Computed values

formula, symmetry, case, expt., functional, remark, result
Ta4SrO11, P6_322, "Hf incorporated on the Ta sublattice (site 2 of 2), 1 in 8", -, mBEEF, -, total magnetic moment per cell 1.001 μB; largest local magnetic moment (spin contribution) 0.406 μB
NiAg2Cu4, R3m, "(11-20) surface, 6.6 Å film", -, HSE06, doubtful, E_vac − E_F 4.12 eV
Au5PdCa6, C2/m, -, -, BEEF-vdW, -, density of states within about 0.4 eV of the Fermi energy 0.579 states/eV per atom
delafossite InAgO2, -, "Ca incorporated on the Ag sublattice, 1 in 7", "InAgO2 (R-3m): optical gap = 2.1 eV (from a Tauc plot, at an unstated temperature, by diffuse reflectance, on a powder)", HSE06, -, calculated maximum gap around the Fermi energy 1.540 eV; calculated energy gap between occupied and unoccupied states 0.000 eV
Au5Sc, P-62m, -, -, PET-OMAD-S (machine-learned potential), -, bulk modulus B 146 GPa
AuPt2Sr4, R-3m, "(10-11)-oriented surface, 8.8 Å film", -, r²SCAN+rVV10, doubtful: it includes the strain energy of another functional's geometry, specific surface energy 0.67 J/m²
Hf4Ti4C5, R3m, -, -, AM05, doubtful: it includes the strain energy of another functional's geometry, heat of formation -0.77 eV atom⁻¹
Sn4CuNi, P4/mmm, "In incorporated on the Sn sublattice, 1 in 16", -, r²SCAN+SOC, doubtful: it includes the strain energy of another functional's geometry, energy of substitution -0.34 eV
PdSe2, Pa-3, "Pb substituting for Pd, 12.5% Pb", -, HSE06, -, calculated energy gap between occupied and unoccupied states 0.000 eV
HfNi3Ge2, P63/mmc, "(10-10) surface, 3.5 Å film", -, SevenNet-0 (machine-learned potential), -, specific surface energy 1.51 J/m²
LaSF, P-6m2, "(11-20)-oriented surface, 16.4 Å film", -, HSE06, -, average distance from each atom to its closest neighbor 2.554 Å; separation of the film's two opposite outermost atomic planes 14.71 Å; shortest interatomic distance 2.281 Å
NiLaSrO4, I4mm, "(1 0 0)-oriented surface, 9.5 Å film", -, AM05, -, density of states within about 0.2 eV of the Fermi energy 0.348 states/eV per atom; largest local magnetic moment (spin contribution) 0.986 μB
Cd4SeTe3, Amm2, "Ga incorporated on the Cd sublattice (next to 4 Te), 25% Ga", -, r2SCAN, -, cell length a 4.671 Å; cell parameter along the b axis 9.085 Å; lattice parameter c 12.53 Å; avg. dopant–NN distance (4 neighbors) 2.739 Å; per-atom volume change ΔV/V_0 -1.113 %
La2NiCuSi4, Amm2, "neutral Cu-on-Si antisite (site 1 of 4), 32-atom cell", -, r²SCAN+rVV10, -, density of states within about 0.4 eV of the Fermi energy 0.357 states/eV per atom
SnCo2Zr2, Cmmm, "(1 1 0)-oriented surface, 7.4 Å film", -, r2SCAN, -, E_vac − E_F 3.52 eV
Cu4KS3, P4/mmm, "Ba incorporated on the K sublattice, 1 in 4", -, PBEsol, -, density of states within about 0.4 eV of the Fermi energy 0.417 states/eV per atom
RbNa2ReO4, I-4, -, -, PBEsol, -, "elastic tensor component C44 20.93 GPa; largest normal-mode wavenumber at the simulation cell's Brillouin-zone center 840.1 cm-1; Poisson's ratio ν_H in the Hill approximation 0.304; speed of sound (longitudinal, polycrystalline) 3.678 km s⁻¹; isotropic aggregate V_S 1.952 km s⁻¹; Debye temperature (elastic) 254.4 K"
Ca2PbI6, P-31m, "neutral Ca vacancy, 27-atom cell, from the pure elements", -, mBEEF, doubtful: it includes the strain energy of another functional's geometry, E_f 7.05 eV
Cu3Pt2, C2/m, "Zn incorporated on the Pt sublattice, 1 in 12", -, r²SCAN+rVV10, doubtful: it includes the strain energy of another functional's geometry, energy of substitution -0.63 eV
NiPd2Te6, C2/m, -, -, r²SCAN-L, -, density of states within about 0.2 eV of the Fermi energy 0.463 states/eV per atom
Zn2Ni5As, I4/mmm, -, -, r²SCAN+rVV10, -, heat of formation -0.18 eV atom⁻¹
InCuY, P31m, "Au incorporated on the Cu sublattice (next to 3 In and 6 Y), 1 in 9", -, r²SCAN+rVV10, -, density of states within about 0.4 eV of the Fermi energy 0.408 states/eV per atom
BiSnIn3, C2/m, "(0 0 1)-oriented surface, 10.6 Å film", -, HSE12s+SOC, -, E_vac − E_F 4.00 eV
Ag2Au2Mg3, R-3m, "(11-20)-oriented surface, 9.2 Å film", -, r²SCAN+SOC, -, E_vac − E_F 4.18 eV
AlNiRuMn, F-43m, "(1 1 0)-oriented surface, 4.1 Å film", -, SOGGA, -, E_vac − E_F 4.68 eV
AlB2, P6/mmm, "(10-11)-oriented surface, 6.1 Å film", -, HSE06, -, density of states within about 0.2 eV of the Fermi energy 0.201 states/eV per atom
1T-TiTe2, P-3m1, -, -, vdW-DF-cx, -, density of states within about 0.4 eV of the Fermi energy 0.531 states/eV per atom
Nb6Mn3O11, P-3m1, "neutral O vacancy (next to 4 Nb), 40-atom cell", -, PBEsol, "not the ground state; doubtful: the moment doesn't fit the electron count, so bands are partly filled on this k-mesh", total magnetic moment per cell 29.19 μB; largest local magnetic moment (spin contribution) 4.131 μB
Mn4C, Pm-3m, "neutral Mn vacancy (12-fold site), 40-atom cell, C-rich", -, SevenNet-l3i5 (machine-learned potential), -, E_f 0.72 eV
Cu2MgSiS2Te2, Fmm2, -, -, PBEsol, -, CBM effective mass 0.23 mₑ
Sn2HfSiO6, R3, "sheet, 3 layers", -, r²SCAN+rVV10, -, average distance from each atom to its closest neighbor 1.897 Å; height difference Δz between the highest and lowest atoms 17.97 Å; average layer spacing d_avg 6.819 Å
ZnHg3Se2Te2, Pm, "I incorporated on the Te sublattice (next to 4 Hg), 1 in 8", -, PET-MAD-S 1.6 (machine-learned potential), -, energy of substitution -0.43 eV